Computed values

Ti4LiAg (P4/mmm); GGA-PBEsol; volume per atom 17.3 Å^3/atom
GaAs (P63/mmc); DFT-LDA; volume per atom 18.3 Å^3/atom [measured: GaAs (F-43m): volume = 22.59 Å³/atom (diffraction)]
Al5P2AsSb2 (R3m); r²SCAN; volume per atom 24.4 Å^3/atom
Ag2PdY3 (C2/m); r²SCAN; volume per atom 23.0 Å^3/atom
Rb2CaSnO4 (P2/m); r2SCAN+D3(BJ); volume per atom 15.7 Å^3/atom
Pt2Ni2Ti (C2/m); EAM (force field); volume per atom 13.5 Å^3/atom
KAg2YCl6 (R-3); DFT-LDA; volume per atom 27.1 Å^3/atom
Pt2NiBa2 (P-3m1); rMS-RPBEl; volume per atom 32.6 Å^3/atom
WPd2 (Immm), +1% biaxial strain in the (001) plane; PET-MAD-S 1.6 (machine-learned potential); volume per atom 15.1 Å^3/atom
GaCd2LiS4 (I-42m), (001)-plane biaxial strain: +1.5%; PET-OMat-S (machine-learned potential); volume per atom 23.6 Å^3/atom
rhombohedral perovskite AlPrO3; PBEsol+U (remark: doubtful: the run may have ended in a false, metastable or unconverged electronic or spin state); volume per atom 10.6 Å^3/atom [measured: volume = 10.78 Å³/atom (diffraction)]
NbW4Mo (C2/m), at 6 GPa; PET-OMAD-S (machine-learned potential); volume per atom 15.6 Å^3/atom